DFT results

Crystal & Symmetry & System & expt. & Method & Remark & Formation energy from the elements [eV atom⁻¹] \\
\hline
intermetallic NdAuAl & P6_3/mmc, No. 194 & - & - & r²SCAN+D3(BJ) & doubtful: it includes the strain energy of another functional's geometry & -0.68 \\
intermetallic MgCuZn2 & Fm-3m, No. 225 & - & - & PET-OMat-S (machine-learned potential) & - & -0.05 \\
3C-silicon carbide & F-43m, No. 216 & - & formation enthalpy = -65.3 kJ/mol (β, cubic, 298 K) & r2SCAN & - & -0.36 \\
WSn2TaS8 & P3m1 & - & - & LDA & doubtful: it includes the strain energy of another functional's geometry & -0.61 \\
BaCdOS & R3m, No. 160 & - & - & revTPSS & doubtful: it includes the strain energy of another functional's geometry & -1.46 \\
GeBiSbTe4 & I-4m2 & - & - & PBE & - & -0.02 \\
magnesium copper oxide (Mg4CuO5) & I4/m, No. 87 & - & - & PBE+D3(BJ) & doubtful: it includes the strain energy of another functional's geometry & -2.36 \\
zirconium tantalum silicide (ZrTa3Si4) & Pmm2, No. 25 & - & - & PBEsol & doubtful: it includes the strain energy of another functional's geometry & -0.36 \\
ordered In0.5Al1.5O3 & Cm, No. 8 & - & - & SCAN & doubtful: it includes the strain energy of another functional's geometry & -2.95 \\
platinum germanide (Pt2Ge) & P6_3/mmc, No. 194 & - & - & PBE & doubtful & -0.22 \\
lanthanum silver oxide (LaAgO3) & R-3c, No. 167 & R-3c symmetry prior to optimization & - & SevenNet-l3i5 (machine-learned potential) & - & -1.67 \\
Ga7AlP6Sb2 & Pm, No. 6 & - & - & MS2 & doubtful: it includes the strain energy of another functional's geometry & -0.31 \\
strontium manganese rhenium oxide (Sr2MnReO6) & Fm-3m, No. 225 & - & - & PBEsol & doubtful & -2.29 \\
manganese silver nitride (Mn3AgN) & P-4m2, No. 115 & - & - & PBE & doubtful & -0.08 \\
Eu2Rh9B6 & P6/mmm & - & - & PBE+U & - & -0.52 \\
Mg3FeSi2O8 & Pmc2_1, No. 26 & - & - & PBE+U & - & -3.00 \\
cerium hafnium oxide (Ce2HfO6) & I4/mmm, No. 139 & - & - & MACE-MPA-0 (machine-learned potential) & - & -3.59 \\
cadmium tantalum vanadium oxide (CdTaVO6) & P-1, No. 2 & - & - & LDA & - & -2.58 \\
InAlN2 & Cm & - & - & LDA & doubtful: it includes the strain energy of another functional's geometry & -0.88 \\
HfSi3O8 & C2 & - & - & SevenNet-0 (machine-learned potential) & - & -2.95 \\
Ga2NTe & R-3m, No. 166 & - & - & PBE & - & 0.28 \\
tantalum carbide (Ta3C2) & P6_3/mmc, No. 194 & - & - & MACE-MPA-0 (machine-learned potential) & - & -0.42 \\
Cu3TaAs2I2 & Cm & - & - & PET-OMat-S (machine-learned potential) & - & -0.03 \\
CdAl2O4 & Cmcm & - & CdAl2O4 (Fd-3m): formation enthalpy = -1917 kJ/mol (298 K, Kubaschewski's thermochemical tables) & PBEsol & - & -2.46 \\
NbWS2Se2 & P-6m2, No. 187 & - & - & rVV10 & doubtful: it includes the strain energy of another functional's geometry & -0.76 \\
ordered PdGe0.25Si0.75 & Pm, No. 6 & - & - & PBEsol & - & -0.59 \\
Co8BN & P-42m, No. 111 & - & - & PET-OMat-S (machine-learned potential) & - & 0.37 \\
lead germanide (PbGe) & P-3m1, No. 164 & - & - & r2SCAN & - & 0.22 \\
CaSiO3 & R-3c & - & CaSiO3 (pseudo-wollastonite): formation enthalpy = -376.6 kcal/mol (298 K) & rSCAN & - & -3.13 \\
HfTlAlAs2 & P-4m2 & - & - & PBE & - & -0.20 \\
BiI & Fm-3m & - & BiI (C2/m): formation enthalpy = -13.33 kcal/mol (298 K) & PBE & doubtful: it includes the strain energy of another functional's geometry & 0.18 \\
intermetallic LiPb & P-6m2, No. 187 & - & LiPb (ζ): formation enthalpy = -61.2 kJ/mol, or -0.317 eV/atom & PET-MAD-S 1.6 (machine-learned potential) & - & -0.27 \\